Calculated properties

Crystal, Symmetry, Case, experiment, Functional, Volume [Å³ per atom]
fcc Sb, Fm-3m, -, volume = 24.49 Å³/atom (diffraction), PBEsol, 26.2
Li3As, P63/mmc, -, volume = 16.27 Å³/atom (diffraction), WC, 16.2
Na2HgGeO4, Pmm2, at 1.5 GPa, -, SevenNet-0+D3(BJ) (machine-learned potential), 11.9
RuMnO4, No. 47, biaxially strained by -2% in the (001) plane, -, PBEsol, 9.5
ordered Ta0.5Nb0.5C, No. 166, under uniaxial strain of +3% in the [11-20] direction, -, PBEsol, 11.2
YSc2InN4, No. 10, biaxially strained by +2.25% in the (001) plane, -, MACE-MPA-0 (machine-learned potential), 13.1
manganese metatitanate-II, -, -, MnTiO3 (R-3): volume = 10.89 Å³/atom (diffraction), PBEsol, 10.4
NaLiTaNbO6, No. 146, biaxially strained by -0.75% in the (0001) plane, -, PBE, 11.6